Calculated properties

crystal, space group, case, functional, remark, result, experiment
Ga6PAs3Sb2, Pmm2, -, GGA-PBE, doubtful: it includes the strain energy of another functional's geometry, E_f -0.24 eV atom⁻¹, -
CN3V4, P3m1, uniaxially strained by -0.75% along [11-20], r2SCAN meta-GGA, -, D(E) averaged from about 0.2 eV below to about 0.2 eV above EF 0.667 states/eV per atom; E_strain 0.221 meV/atom; longitudinal stress in uniaxial tension (+) or compression (−) -0.900 GPa, -
Br2Cd, -, 2D form, GGA-PBEsol, -, average in-plane Young's modulus of the sheet 25.71 N/m, -
pyrochlore La2O7Sn2, -, "-4.5% (001) biaxial strain, out-of-plane dimension fixed", GGA-PBEsol, -, mean nearest-neighbour distance 2.086 Å; shortest La–X distance (X in the first shell) 2.248 Å; maximum first-shell La–neighbour separation r_max 2.536 Å, -
Cu2S4SnZn, I-42m, -, DFT-LDA, -, V/N 19.0 Å^3/atom, "Cu2S4SnZn (I-4): volume 20.02 Å³/atom (293 K, diffraction)"
Ag4AsH, R-3m, -, PET-MAD-S 1.6 (machine-learned potential), -, minimum optical phonon frequency ω_min at the Γ point (imaginary modes negative) -522.3 cm^-1, -
Bi4O3Se3, C2, lattice parameters set to Bi4O3S3 values, r2SCAN+D3(BJ)-ATM, -, calculated energy gap 0.59 eV, -
MgS3Zn2, Cm, "ordered, space group Cm", PET-OMat-S (machine-learned potential), -, V/N 21.2 Å^3/atom, -